Compound; Space group; Case; measured; Method; Remark; Result
Ga2AlP3 (gallium aluminum phosphide); P3m1; neutral P-on-Al antisite, supercell size: 54 atoms, reference: pure elements; -; DFT (PBE); -; formation enthalpy 3.03 eV
Mg2AgCuAs2 (magnesium silver copper arsenide); P-4m2; (001) surface plane, 6.6 Å thick; -; DFT (PBE); -; "mean nearest-neighbor separation 2.816 Å; film thickness t from the outermost nuclear positions 4.002 Å; min. internuclear distance 2.798 Å"
vacancy-ordered double perovskite Cs2PtCl6; Fm-3m; -; volume 29.35 Å³/atom (diffraction); PET-MAD-S 1.6 (machine-learned potential); -; V/N 30.7 Å^3/atom
CaCo2P2 (calcium cobalt phosphide); I4/mmm; (100) surface plane, 7.6 Å thick; -; r2SCAN meta-GGA; -; WF 4.14 eV
rock-salt ZrC; Fm-3m; neutral Zr interstitial, 54-atom cell; -; AM05; -; DOS within ~0.4 eV of E_F 0.211 states/eV per atom
LiNiO2 (lithium nickel oxide); C2/m; (100) surface plane, 9.5 Å thick; -; DFT (PBEsol); -; EA 6.30 eV
Y2CoAgSb2 (yttrium cobalt silver antimonide); R3m; -; -; DFT (PBEsol); -; "cell length a 4.552 Å; lattice parameter c 22.31 Å; mass density 7.319 g/cm^3; mean nearest-neighbor separation 2.695 Å; min. internuclear distance 2.575 Å"
SrCeO3 (strontium cerium oxide); P3m1; (11-20) surface plane, 3.8 Å thick; -; DFT (PBEsol); -; VBM depth below vacuum 4.47 eV
TiSi (titanium silicide); Cmmm; (100) surface plane, 7.3 Å thick; -; DFT (PBE); -; WF 3.91 eV
TaRu2Al; P4/mmm; Ir substituting for Ru, 1 in 16; -; DFT (PBEsol); -; substitution energy E_sub 0.05 eV
ordered Ta0.25Nb0.75; -; (110) film, ≈12 Å thick, Nb → W substitution at the outermost Nb sites; -; DFT (PBEsol); -; "mean nearest-neighbor separation 2.709 Å; thickness excluding van der Waals radii 9.127 Å; d_NN between a substituted site and the rest of the film 2.651 Å"
hexagonal-diamond Ge; P63/mmc; (10-11) surface plane, H-passivated thin film, t = 10.7 Å; -; DFT (PBEsol); -; E_surf with the bulk solid and H2 molecules as reference states 0.407 J/m²
TiS2 (titanium sulfide); P-3m1; -; -; DFT-LDA; -; Fermi-surface average of v_F 3.567 10⁵ m/s
ordered Ge0.625Si0.375; P3m1; neutral Kr interstitial defect, 32-atom host supercell; -; GLLB-SC; -; "computed widest gap in the density of states around E_F 0.212 eV; computed gap between the highest occupied and lowest unoccupied levels 0.212 eV"
ordered W0.75Mo0.25STe; P3m1; neutral Te vacancy (site 3 of 4), 36-atom host supercell; -; rev-vdW-DF2; -; "mean radial shift ⟨Δr⟩ of the defect's first neighbours (negative if inward) -0.093 Å; maximum host-atom displacement Δr_max 0.106 Å"
EuNi2As2 (europium nickel arsenide); I4/mmm; -; -; DFT (PBE); -; maximum atom-resolved spin moment 6.474 μ_B
ordered Cd0.5Zn0.5S0.5Se0.5; P3m1; (11-20) surface plane, 4.1 Å thick; -; r2SCAN meta-GGA; -; EA 3.45 eV
AuZnGa; P31m; In substituting for Au (next to 6 Ga and 3 Zn), 1 in 9; -; DFT (PBEsol); -; DOS within ~0.4 eV of E_F 0.315 states/eV per atom
GeSi4C; P3m1; (11-20) surface plane, 7.2 Å thick; -; MS2; -; WF 4.89 eV
PbZrS2F2; P4mm; sheet, N = 3 layers; -; DFT-LDA; -; cleavage energy E_cl 1.07 J/m²
Cs2AgBiCl6 double perovskite; Fm-3m; -; band gap 2.5 eV (single crystal, diffuse reflectance); HSEsol; -; "computed widest gap in the density of states around E_F 2.756 eV; computed gap between the highest occupied and lowest unoccupied levels 2.756 eV"
LuScO2Br2; P4mm; Se substitutional on Br (8-fold site), sublattice concentration 1/8; -; PBE+D3(BJ); doubtful; "total spin magnetic moment of the cell 0.998 μ_B; maximum atom-resolved spin moment 0.484 μ_B"
rh-In2O3; -; Ce substitutional on In, Ce doping level: 25%; -; DFT (PBEsol); -; "cell length a 5.654 Å; lattice parameter c 14.78 Å; average of the 6 shortest interatomic distances from the doping site 2.356 Å; relative change in volume per atom 7.292 %"
zinc-blende Si0.5Ge0.5; -; -; Si0.5Ge0.5 (alloy, amorphous): optical gap 1.45 eV (film, hydrogenated a-Si,Ge:H, about 50 at.% Ge, glow discharge, Tauc plot); r2SCAN meta-GGA; -; computed energy gap 0.78 eV
Zr10SiAsSb6; P-31m; -; -; r2SCAN meta-GGA; doubtful: it includes the strain energy of another functional's geometry; mixing energy relative to Zr5SiSb3 and Zr5AsSb3 in the P63/mcm structure 1.439 meV per atom
TiVCo2Si2 (titanium vanadium cobalt silicide); Pmn21; -; -; DFT-LDA; -; DOS within ~0.4 eV of E_F 0.824 states/eV per atom
RuRhCoAl3 intermetallic; Amm2; (010) surface plane, 10.3 Å thick; -; DFT (PBEsol); -; "mean nearest-neighbor separation 2.498 Å; film thickness t from the outermost nuclear positions 8.433 Å; min. internuclear distance 2.460 Å"
Li2FCl; P3m1; (11-20) surface plane, 7.1 Å thick; -; r2SCAN0+D4; -; computed energy gap 8.07 eV
PtCu; P4mm; -; -; PET-OMat-S (machine-learned potential); -; V/N 13.8 Å^3/atom
PtBi2 intermetallic; P31m; Pb substitutional on Bi (site 1 of 3), Pb doping level: 5.56%; -; DFT (PBE); -; DOS within ~0.4 eV of E_F 0.431 states/eV per atom
PdPt3Se4S4; P-1; -; -; DFT-LDA; -; V/N 19.8 Å^3/atom
ZrVTeS7; P1; -; -; TPSS; -; DOS within ~0.4 eV of E_F 0.319 states/eV per atom